DFT results

Co2Cu2InAl (P-6m2) by PET-OMat-S (machine-learned potential) => atomic volume 13 A^3/atom
ordered Nb₀.₂₅Ta₀.₇₅ (P2/m) by PET-OMAD-S (machine-learned potential) => atomic volume 18 A^3/atom
rock salt BaO (Fm3̄m), at p = 2 GPa by r2SCAN (remark: without LO-TO splitting) => highest optical phonon frequency at Γ 133 1/cm [experiment: BaO (Fm-3m) at ambient pressure: highest zone-centre phonon 146 cm⁻¹ (infrared TO mode)]
B₂N₃Sb (Cmcm), at p = 4 GPa by rev-vdW-DF2 => atomic volume 11 A^3/atom
BNO₂, atomically thin sheet, uniaxial strain εyy = -1%, y in-plane and ⊥ shortest lattice vector by PBEsol => elastic strain energy 0.944 meV per atom, σ2D (uniaxial, tensile positive) -1.448 N/m
GeSSe, atomically thin sheet, in-plane εxx = εyy = -1.5% by PBEsol (remark: doubtful: the k-mesh, or the interpolation on it, may be too coarse) => nearest-neighbor distance averaged over all atoms 2.453 Å, vertical height h between the lowest and highest atoms 2.961 Å, shortest S–X distance (X in the first shell) 2.410 Å, d_max from S to its first coordination shell 2.410 Å
h-BN (P63/mmc), +2.4% uniaxial strain along [11-20] by GFN1-xTB (tight binding) => atomic volume 9 A^3/atom [experiment: unstrained BN (P63/mmc): volume 9.04 Å³/atom (diffraction)]
GaBAs2 (R3m) by PBEsol => calculated Eg^dir 0.417 eV
wurtzite AlP (P6₃mc), at p = 2 GPa by B3PW91 => calculated Eg^dir 3.819 eV [experiment: AlP (cubic, F-43m) at ambient pressure: smallest direct gap 3.6 eV (4.2 K, at Γ point)]
S₂Se₂SnV (P6̄m2), at p = 6 GPa by PBE+D3(BJ) => unit-cell edge length a 3.386 Å, unit-cell edge length c 11.16 Å, calculated density 5.870 g/cm³, nearest-neighbor distance averaged over all atoms 2.516 Å, mean distance d_avg of the 6 nearest atoms from the V site 2.479 Å
WSnS3Se (P3m1) by PBE (remark: doubtful: it includes the strain energy of another functional's geometry) => formation energy per atom -0.3 eV/atom
wurtzite AlN (P63mc), at 12 GPa by PBE+D3(BJ) => calculated Eg^dir 4.621 eV [experiment: AlN (wurtzite, P63mc) at ambient pressure: band gap 6.2 eV (300 K, direct)]
Co₃Mo₂Ni₃ (Pmmm) by PW91 => DOS(EF) 1.184 states/eV per atom
ordered W₀.₂₅Mo₀.₇₅N (P2/m), uniaxial strain ∥ [010]: +1% by PET-MAD-S 1.6 (machine-learned potential) => atomic volume 10 A^3/atom
NaSbSeTe (P3m1) by AM05 => directionally averaged hole effective mass (harmonic mean) 0.125 m0
MoO₆Te (Pmn2₁), biaxially strained by +2% in the (010) plane, cell otherwise fixed by rev-vdW-DF2 => elastic strain energy 7.262 meV per atom, average in-plane normal stress (+ tensile, − compressive) 4.902 GPa
CoFe₆Pt (P4/mmm), (110) biaxial strain, ε = +1.5% by PBEsol (remark: doubtful) => elastic strain energy 4.043 meV per atom
In2Ti3VO9 (C2/m) by PBE+U => largest atomic spin magnetic moment 1.030 Bohr magnetons
BaBiFS₂ (P4/nmm) by PBEsol+D3(BJ) => atomic volume 24 A^3/atom
BAl2PAs2 (Imm2) by MS2 (remark: doubtful: it includes the strain energy of another functional's geometry) => formation energy per atom -0.3 eV/atom
Hf₄Si₆Ta₅Zr (P3), (0001) biaxial strain, ε = +1.2% by PET-OMat-S (machine-learned potential) => atomic volume 18 A^3/atom
CuInGaO4 (R3m) by HSE06 => largest atomic spin magnetic moment 0.784 Bohr magnetons
Mg₂O₃Zn (P3̄m1), (112̄0) biaxial strain, ε = +1% by HSE06@PBE => calculated Eg^dir 4.911 eV
tetragonal N₃Nb₄, (001) biaxial strain, ε = +1% by PBEsol => strain perpendicular to the (001) plane -0.413 %
FeMnNi₉Pt (P3m1), biaxially strained by -2.4% in the (0001) plane, cell otherwise fixed by PBEsol => nearest-neighbor distance averaged over all atoms 2.427 Å, shortest Ni–X distance (X in the first shell) 2.415 Å, d_max from Ni to its first coordination shell 2.524 Å
BaCuO₄Sn (I4mm), at p = 5 GPa by PET-OMAD-S (machine-learned potential) => atomic volume 13 A^3/atom
ordered Sn₀.₁₂₅Si₀.₈₇₅C (P3m1), (0001) biaxial strain, ε = +1.2% by PBEsol => directionally averaged hole effective mass (harmonic mean) 0.624 m0, elastic strain energy 5.179 meV per atom, average in-plane normal stress (+ tensile, − compressive) 6.147 GPa
NiSc (Pm3̄m), biaxially strained by +3% in the (001) plane, cell otherwise fixed by LDA => lowest zone-center optical phonon frequency (negative if imaginary) 170.2 1/cm
ordered InP₀.₅As₀.₅ (P3m1) by RPBE => elastic tensor component C44 22.24 GPa, Poisson's ratio (Voigt–Reuss–Hill average) 0.271, HV (empirical estimate) 3.986 GPa, polycrystalline longitudinal elastic wave velocity vl 4.202 km s⁻¹, polycrystalline transverse sound velocity 2.357 km s⁻¹, Debye temperature (elastic) 253.3 K
Ag4CuAl5 (P-6m2) by r2SCAN => electronic density of states near the Fermi level (within about 0.2 eV) 0.237 states/eV per atom
Cu₂LiNaO₄ (P1̄), (010) biaxial strain, ε = +1.5% by MACE-MPA-0 (machine-learned potential) => elastic strain energy 1.748 meV per atom, average in-plane normal stress (+ tensile, − compressive) 1.621 GPa
ordered Sc₀.₅In₀.₅N (R3̄m) by PBE+D2 (remark: doubtful: it includes the strain energy of another functional's geometry) => formation energy per atom -0.9 eV/atom